{"formula": "Ga5InTeSe3S2", "sg": "Cm, monoclinic", "xc": "MACE-MPA-0 (machine-learned potential)", "remark": "doubtful: it includes the strain energy of another functional's geometry", "energy of mixing ΔE_mix (reference states: InGa5TeSe5 and InGa5TeS5, both in space group Cm) [meV/atom]": 3.093}
{"formula": "NbPtSi", "sg": "Pnma", "case": "(001) surface, 11.0 Å film", "xc": "HSE12", "theoretical electronic band gap [eV]": 0.00}
{"formula": "SnPtMg2", "sg": "P4/mmm, tetragonal", "xc": "DFT (PBEsol)", "remark": "without LO-TO splitting", "maximum zone-center phonon frequency (no LO-TO splitting) [1/cm]": 270}
{"formula": "Sc4P2SbAsO16", "sg": "Immm, orthorhombic", "xc": "DFT (PBEsol)", "formation energy from the elements [eV per atom]": -2.42}
{"formula": "PdBaO3", "sg": "P63mc, hexagonal", "xc": "vdW-DF-cx", "remark": "doubtful", "mh* (harmonic average over directions) [m0]": 3.242}
{"formula": "Zn6Zr2Ca", "sg": "P6/mmm, hexagonal", "xc": "revTPSS", "density of states within about 0.4 eV of the Fermi energy [states/eV per atom]": 0.677}
{"formula": "RbCsO(11-20)", "sg": "R3m, rhombohedral", "case": "4.1 Å thick film", "xc": "r2SCAN meta-GGA", "theoretical Eg^dir [eV]": 0.926}
{"formula": "Bi2SmLi3(10-10)", "sg": "P-3m1, trigonal", "case": "4.1 Å thick film", "xc": "DFT (PBEsol)", "spin polarization around the Fermi energy [%]": 72.70, "max. atomic spin moment ms [Bohr magnetons]": 5.673}
{"formula": "ordered YTe0.5Se0.5", "sg": "P63/mmc, hexagonal", "xc": "SG4", "density of states within about 0.4 eV of the Fermi energy [states/eV per atom]": 0.372}
{"formula": "Ti5Hf2C2N5", "sg": "P-1", "case": "neutral N vacancy (next to 6 Ti), 28-atom cell, from the pure elements", "xc": "r2SCAN meta-GGA", "formation energy E_f [eV]": 3.25}
{"formula": "ScPd2Cu", "case": "(100) film, about 10 Å thick ({110} on the underlying tetragonal axes), with Mn for the outermost Cu", "xc": "HSE06 hybrid DFT", "net spin moment [Bohr magnetons per atom]": 0.45}
{"formula": "Pb2KC2O6F", "sg": "P63/mmc, hexagonal", "experiment": "volume 14.12 Å³/atom (296 K, diffraction)", "xc": "r²SCAN+rVV10", "cell volume per atom [A^3/atom]": 13.8}